[r2SCAN] YHf2B6 [P6/mmm] (remark: metallic, and in good metals electrons carry most of the heat): electronic thermal conductivity κe at room temperature estimated using the Wiedemann-Franz law = 98 W/(m K), K/G = 1.01, longitudinal speed of sound = 7.62 km s⁻¹, transverse elastic wave velocity vt = 4.98 km s⁻¹, average sound velocity = 5.46 km s⁻¹, Debye characteristic temperature = 740 K, κph,min = 2.0 W/(m K)
[r2SCAN] Au-In compound Au5In [#155] (remark: metallic, and in good metals electrons carry most of the heat): electronic thermal conductivity κe at room temperature estimated using the Wiedemann-Franz law = 75 W/(m K), K/G = 7.51, longitudinal speed of sound = 3.10 km s⁻¹, transverse elastic wave velocity vt = 1.04 km s⁻¹, average sound velocity = 1.19 km s⁻¹, Debye characteristic temperature = 135 K, κph,min = 0.42 W/(m K)
[r2SCAN] Y3AsS2 [#164] (remark: metallic, and in good metals electrons carry most of the heat): electronic thermal conductivity κe at room temperature estimated using the Wiedemann-Franz law = 28 W/(m K), K/G = 1.63, longitudinal speed of sound = 5.76 km s⁻¹, transverse elastic wave velocity vt = 3.35 km s⁻¹, average sound velocity = 3.71 km s⁻¹, Debye characteristic temperature = 393 K, κph,min = 0.87 W/(m K)
[r2SCAN] LaCo2GeP [I4mm] (remark: metallic, and in good metals electrons carry most of the heat): electronic contribution to the thermal conductivity (WF law, PBEsol, 300 K) = 27 W/(m K), K/G = 1.53, longitudinal speed of sound = 5.35 km s⁻¹, transverse elastic wave velocity vt = 3.16 km s⁻¹, average sound velocity = 3.50 km s⁻¹, Debye characteristic temperature = 410 K, κph,min = 1.0 W/(m K)
[r2SCAN] rhodium zinc silicide (Rh4ZnSi2) [#123] (remark: metallic, and in good metals electrons carry most of the heat): electronic thermal conductivity κe at room temperature estimated using the Wiedemann-Franz law = 150 W/(m K), K/G = 2.30, longitudinal speed of sound = 6.21 km s⁻¹, transverse elastic wave velocity vt = 3.26 km s⁻¹, average sound velocity = 3.64 km s⁻¹, Debye characteristic temperature = 455 K, κph,min = 1.2 W/(m K)
[r2SCAN] Au-Cu-Sn compound Au2CuSn [#160] (remark: metallic, and in good metals electrons carry most of the heat): electronic contribution to the thermal conductivity (WF law, PBEsol, 300 K) = 58 W/(m K), K/G = 12.7, longitudinal speed of sound = 2.97 km s⁻¹, transverse elastic wave velocity vt = 0.79 km s⁻¹, average sound velocity = 0.90 km s⁻¹, Debye characteristic temperature = 101 K, κph,min = 0.36 W/(m K)
[r2SCAN+rVV10] strontium palladium antimonide (SrPdSb) [#194] (remark: metallic, and in good metals electrons carry most of the heat): r²SCAN Wiedemann-Franz electronic thermal conductivity κel at room temperature = 22 W/(m K), K/G = 2.59, longitudinal speed of sound = 3.81 km s⁻¹, transverse elastic wave velocity vt = 1.93 km s⁻¹, average sound velocity = 2.16 km s⁻¹, Debye characteristic temperature = 214 K, κph,min = 0.47 W/(m K)
[r2SCAN] barium platinum iridium nitride (Ba2PtIrN2) [#47] (remark: metallic, and in good metals electrons carry most of the heat): electronic thermal conductivity κe at room temperature estimated using the Wiedemann-Franz law = 140 W/(m K), K/G = 2.28, longitudinal speed of sound = 4.30 km s⁻¹, transverse elastic wave velocity vt = 2.26 km s⁻¹, average sound velocity = 2.53 km s⁻¹, Debye characteristic temperature = 274 K, κph,min = 0.65 W/(m K)
[r2SCAN] V-Ni compound V3Ni [#223] (remark: metallic, and in good metals electrons carry most of the heat): electronic thermal conductivity κe at room temperature estimated using the Wiedemann-Franz law = 7.0 W/(m K), K/G = 1.93, longitudinal speed of sound = 6.98 km s⁻¹, transverse elastic wave velocity vt = 3.86 km s⁻¹, average sound velocity = 4.30 km s⁻¹, Debye characteristic temperature = 552 K, κph,min = 1.5 W/(m K)
[r2SCAN] Ti2MnRh2CuGa2 [#115] (remark: metallic, and in good metals electrons carry most of the heat): electronic thermal conductivity κe at room temperature estimated using the Wiedemann-Franz law = 30 W/(m K), K/G = 2.22, longitudinal speed of sound = 6.03 km s⁻¹, transverse elastic wave velocity vt = 3.20 km s⁻¹, average sound velocity = 3.58 km s⁻¹, Debye characteristic temperature = 448 K, κph,min = 1.2 W/(m K)
[r2SCAN] Sc-Pd-Cu-Al compound Sc2PdCuAl4 [#38] (remark: metallic, and in good metals electrons carry most of the heat): electronic thermal conductivity κe at room temperature estimated using the Wiedemann-Franz law = 31 W/(m K), K/G = 1.60, longitudinal speed of sound = 6.64 km s⁻¹, transverse elastic wave velocity vt = 3.88 km s⁻¹, average sound velocity = 4.30 km s⁻¹, Debye characteristic temperature = 500 K, κph,min = 1.2 W/(m K)
[r2SCAN] β-MoB2 (remark: metallic, and in good metals electrons carry most of the heat): electronic thermal conductivity κe at room temperature estimated using the Wiedemann-Franz law = 74 W/(m K), K/G = 1.32, longitudinal speed of sound = 9.38 km s⁻¹, transverse elastic wave velocity vt = 5.76 km s⁻¹, average sound velocity = 6.35 km s⁻¹, Debye characteristic temperature = 906 K, κph,min = 2.7 W/(m K); vs lab value: MoB2 (phase not stated): Debye temperature 534 K (calorimetric, low temperature, acoustic modes only convention, low-temperature heat capacity)
[r2SCAN] Mg-Ag-Sn compound MgAg2Sn [#123] (remark: metallic, and in good metals electrons carry most of the heat): electronic thermal conductivity κe at room temperature estimated using the Wiedemann-Franz law = 99 W/(m K), K/G = 4.27, longitudinal speed of sound = 3.53 km s⁻¹, transverse elastic wave velocity vt = 1.49 km s⁻¹, average sound velocity = 1.69 km s⁻¹, Debye characteristic temperature = 186 K, κph,min = 0.50 W/(m K)
[r2SCAN] Mo-Rh-Zn compound MoRh2Zn [#123] (remark: metallic, and in good metals electrons carry most of the heat): electronic thermal conductivity κe at room temperature estimated using the Wiedemann-Franz law = 62 W/(m K), K/G = 2.06, longitudinal speed of sound = 5.93 km s⁻¹, transverse elastic wave velocity vt = 3.22 km s⁻¹, average sound velocity = 3.59 km s⁻¹, Debye characteristic temperature = 444 K, κph,min = 1.2 W/(m K)
[r2SCAN] titanium aluminum nitride (Ti2AlN) [#194] (remark: metallic, and in good metals electrons carry most of the heat): electronic thermal conductivity κe at room temperature estimated using the Wiedemann-Franz law = 41 W/(m K), K/G = 1.29, longitudinal speed of sound = 8.86 km s⁻¹, transverse elastic wave velocity vt = 5.47 km s⁻¹, average sound velocity = 6.04 km s⁻¹, Debye characteristic temperature = 763 K, κph,min = 2.0 W/(m K); vs lab value: longitudinal speed of sound 8.7 km/s (polycrystal, ultrasonic pulse echo), transverse speed of sound 5100 m/s (211 MAX phase), Debye temperature 761 K (211 MAX phase, calorimetric)
[r2SCAN] Cu-In compound CuIn2 [#225] (remark: metallic, and in good metals electrons carry most of the heat): electronic thermal conductivity κe at room temperature estimated using the Wiedemann-Franz law = 150 W/(m K), K/G = 2.09, longitudinal speed of sound = 3.84 km s⁻¹, transverse elastic wave velocity vt = 2.08 km s⁻¹, average sound velocity = 2.32 km s⁻¹, Debye characteristic temperature = 251 K, κph,min = 0.59 W/(m K)
[r2SCAN] Sc-Mo-Al compound Sc2MoAl3 [#166] (remark: metallic, and in good metals electrons carry most of the heat): electronic thermal conductivity κe at room temperature estimated using the Wiedemann-Franz law = 18 W/(m K), K/G = 1.48, longitudinal speed of sound = 7.26 km s⁻¹, transverse elastic wave velocity vt = 4.33 km s⁻¹, average sound velocity = 4.79 km s⁻¹, Debye characteristic temperature = 544 K, κph,min = 1.3 W/(m K)
[r2SCAN] LaRu2GeN [#63] (remark: metallic, and in good metals electrons carry most of the heat): electronic thermal conductivity κe at room temperature estimated using the Wiedemann-Franz law = 20 W/(m K), K/G = 2.45, longitudinal speed of sound = 5.52 km s⁻¹, transverse elastic wave velocity vt = 2.84 km s⁻¹, average sound velocity = 3.18 km s⁻¹, Debye characteristic temperature = 373 K, κph,min = 0.97 W/(m K)
[r2SCAN] ZrTi3C2S2 [P3m1] (remark: metallic, and in good metals electrons carry most of the heat): electronic thermal conductivity κe at room temperature estimated using the Wiedemann-Franz law = 40 W/(m K), K/G = 1.35, longitudinal speed of sound = 8.46 km s⁻¹, transverse elastic wave velocity vt = 5.17 km s⁻¹, average sound velocity = 5.71 km s⁻¹, Debye characteristic temperature = 718 K, κph,min = 1.9 W/(m K)
[r2SCAN] Zr-Au-In compound Zr4Au3In [#123] (remark: metallic, and in good metals electrons carry most of the heat): electronic contribution to the thermal conductivity (WF law, PBEsol, 300 K) = 28 W/(m K), K/G = 2.51, longitudinal speed of sound = 4.02 km s⁻¹, transverse elastic wave velocity vt = 2.05 km s⁻¹, average sound velocity = 2.30 km s⁻¹, Debye characteristic temperature = 251 K, κph,min = 0.61 W/(m K)
[r2SCAN] Ho-V-Sn compound HoV6Sn6 [#191] (remark: metallic, and in good metals electrons carry most of the heat): electronic thermal conductivity κe at room temperature estimated using the Wiedemann-Franz law = 8.4 W/(m K), K/G = 1.47, longitudinal speed of sound = 5.48 km s⁻¹, transverse elastic wave velocity vt = 3.27 km s⁻¹, average sound velocity = 3.62 km s⁻¹, Debye characteristic temperature = 409 K, κph,min = 0.96 W/(m K)
[r2SCAN] hafnium tantalum boride (HfTaB4) [#71] (remark: metallic, and in good metals electrons carry most of the heat): electronic thermal conductivity κe at room temperature estimated using the Wiedemann-Franz law = 100 W/(m K), K/G = 1.23, longitudinal speed of sound = 7.11 km s⁻¹, transverse elastic wave velocity vt = 4.44 km s⁻¹, average sound velocity = 4.89 km s⁻¹, Debye characteristic temperature = 689 K, κph,min = 2.0 W/(m K)
[r2SCAN] zirconium nickel phosphide (ZrNi4P2) [#136] (remark: metallic, and in good metals electrons carry most of the heat): electronic thermal conductivity κe at room temperature estimated using the Wiedemann-Franz law = 17 W/(m K), K/G = 2.36, longitudinal speed of sound = 6.59 km s⁻¹, transverse elastic wave velocity vt = 3.43 km s⁻¹, average sound velocity = 3.84 km s⁻¹, Debye characteristic temperature = 499 K, κph,min = 1.4 W/(m K)
[r2SCAN] Ta-Nb compound Ta4Nb3 [#166] (remark: metallic, and in good metals electrons carry most of the heat): electronic thermal conductivity κe at room temperature estimated using the Wiedemann-Franz law = 37 W/(m K), K/G = 3.53, longitudinal speed of sound = 4.47 km s⁻¹, transverse elastic wave velocity vt = 2.02 km s⁻¹, average sound velocity = 2.28 km s⁻¹, Debye characteristic temperature = 259 K, κph,min = 0.69 W/(m K)